Simulation summary

optB88-vdW//rev-vdW-DF2 predicts that MnP-type ruthenium monophosphide (remark: not checked against measurements; has imaginary modes) has an enthalpy of formation (from solid Ru and black phosphorus) of -0.50 eV per atom.
RPBE//rev-vdW-DF2 predicts that triclinic vanadium(V) chloride (VCl5) (#2) (remark: not checked against measurements; has imaginary modes) has an enthalpy of formation of -0.90 eV per atom.
r2SCAN+rVV10//rev-vdW-DF2 predicts that rhombohedral B13N2 (remark: not checked against measurements; has imaginary modes) has an enthalpy of formation (from α-boron and N₂ gas) of -0.24 eV per atom.
optB88-vdW//rev-vdW-DF2 gives Ni2Si (Pnma) an enthalpy of formation of -0.46 eV per atom. Experimentally, it has a formation enthalpy of -33.6 kcal/mol (298 K).
RPBE//rev-vdW-DF2 gives NiAs-type VP (P63/mmc) (remark: not checked against measurements) an enthalpy of formation (from solid V and black phosphorus) of -0.82 eV per atom.
optB88-vdW//rev-vdW-DF2 predicts that gamma-molybdenum monocarbide (remark: not checked against measurements) has an enthalpy of formation of -0.17 eV per atom. Experiment gives MoC (P-6m2) a formation enthalpy of -8.4 kJ/mol (simple hexagonal, 298 K).
rev-vdW-DF2 predicts that B82-AlZr2 has an enthalpy of formation of -0.37 eV per atom.
optB88-vdW//rev-vdW-DF2 predicts that rhombohedral trinickel carbide (remark: not checked against measurements) has an enthalpy of formation of 0.06 eV per atom. In experiments on Ni3C (hexagonal, R-3c), the formation enthalpy is 36 kJ/mol (298 K).
optB88-vdW//rev-vdW-DF2 gives ZnP4 (P41212) (remark: not checked against measurements) an enthalpy of formation (from solid Zn and black phosphorus) of -0.12 eV per atom.
optB88-vdW//rev-vdW-DF2 gives monoclinic hafnium fluoride (HfF4) (#15) (remark: not checked against measurements; has imaginary modes) an enthalpy of formation of -3.94 eV per atom. As measured, it has a formation enthalpy of -1932 kJ/mol.
r2SCAN+rVV10//rev-vdW-DF2 predicts that monoclinic VO3 (#12) (remark: not checked against measurements; has imaginary modes; open d shells are described poorly without a U) has an enthalpy of formation of -2.15 eV per atom.
rev-vdW-DF2 gives fluorite-type PtAl2 (Fm-3m) an enthalpy of formation of -0.90 eV per atom. As measured, it has a formation enthalpy of -252 kJ/mol (quoted from the de Boer and Pretorius compilations).
r2SCAN+rVV10//rev-vdW-DF2 gives TiP-type hafnium monophosphide (remark: not checked against measurements) an enthalpy of formation (from solid Hf and black phosphorus) of -1.46 eV per atom.
PBEsol on r2SCAN geometries predicts that hexagonal pentatitanium trisilicide (Ti5Si3) (#193) has an enthalpy of formation of -0.84 eV per atom. As measured, it has a formation enthalpy of -579.8 kJ/mol (298 K).
rev-vdW-DF2 predicts that VF5 (Pnma) (remark: not checked against measurements; has imaginary modes) has an enthalpy of formation of -2.78 eV per atom. As measured, VF5 (Pnma) has a formation enthalpy of -1481 kJ/mol (orthorhombic).
r²SCAN gives NbB2 (P6/mmm) an enthalpy of formation of -0.75 eV per atom. Experimentally, NbB2 (P6/mmm) has a formation enthalpy of -219 kJ/mol (298 K, calorimetry).
RPBE//rev-vdW-DF2 predicts that orthorhombic Al3Pd5 (#55) (remark: counts from a falsely ferromagnetic state of an element) has an enthalpy of formation of -0.83 eV per atom.
r2SCAN+rVV10//rev-vdW-DF2 predicts that monoclinic Pt6Si5 (#11) has an enthalpy of formation of -0.70 eV per atom.
optB88-vdW//rev-vdW-DF2 gives rhombohedral scandium(III) bromide (ScBr3) (#148) (remark: not checked against measurements; has imaginary modes) an enthalpy of formation (from solid Sc and Br₂ gas) of -2.08 eV per atom.
optB88-vdW//rev-vdW-DF2 gives orthorhombic Ta3O8 (#51) (remark: not checked against measurements; open d shells are described poorly without a U) an enthalpy of formation of -2.88 eV per atom.
r2SCAN+rVV10//rev-vdW-DF2 gives triclinic Ti7O13 (#2) (remark: not checked against measurements; has imaginary modes; open d shells are described poorly without a U) an enthalpy of formation of -3.36 eV per atom. Experiment gives Ti7O13 (P-1) a formation enthalpy of -6178 kJ/mol (298 K).
rev-vdW-DF2 predicts that D023 HfAl3 (I4/mmm) has an enthalpy of formation of -0.40 eV per atom. Measurements on it find a formation enthalpy of -148 kJ/mol (give or take 0.021, at 300 K, by direct drop calorimetry).
r2SCAN+rVV10//rev-vdW-DF2 gives hexagonal MoH (#194) (remark: not checked against measurements) an enthalpy of formation of -0.01 eV per atom.
RPBE//rev-vdW-DF2 gives orthorhombic dicobalt silicide (remark: a lower electronic state may exist) an enthalpy of formation of -0.40 eV per atom. As measured, Co2Si (Pnma) has a formation enthalpy of -27.6 kcal/mol (298 K, listed as formation energy).
r2SCAN+rVV10//rev-vdW-DF2 gives Mo3P (I-42m) (remark: not checked against measurements) an enthalpy of formation (from solid Mo and black phosphorus) of -0.37 eV per atom.
rev-vdW-DF2 gives WP2 (Cmc21) (remark: not checked against measurements) an enthalpy of formation (from solid W and black phosphorus) of -0.41 eV per atom.
optB88-vdW//rev-vdW-DF2 gives Cu2O (Pn-3m) (remark: not checked against measurements) an enthalpy of formation of -0.54 eV per atom. As measured, it has a formation enthalpy of -168.6 kJ/mol (cubic).
optB88-vdW//rev-vdW-DF2 gives tetragonal V3P (#86) (remark: not checked against measurements) an enthalpy of formation (from solid V and black phosphorus) of -0.64 eV per atom.
RPBE//rev-vdW-DF2 predicts that monoclinic Pt3Si has an enthalpy of formation of -0.51 eV per atom. Experiment gives Pt3Si (phase not stated) a formation enthalpy of -211 kJ/mol (298 K).
r2SCAN+rVV10 on rescaled r2SCAN geometries gives trigonal Al3Ni2 (#164) an enthalpy of formation of -0.64 eV per atom. Experiment gives it a formation enthalpy of -0.585 eV/atom (298 K).
r2SCAN+rVV10//rev-vdW-DF2 gives α-Al2O3 (R-3c) (remark: not checked against measurements) an enthalpy of formation of -3.37 eV per atom. Measurements on Al2O3 (R-3c) find a formation enthalpy of -1675 kJ/mol, or -3.473 eV/atom (298.15 K).
r2SCAN+rVV10 on rescaled r2SCAN geometries predicts that Ru2Al3 (I4/mmm) has an enthalpy of formation of -0.76 eV per atom.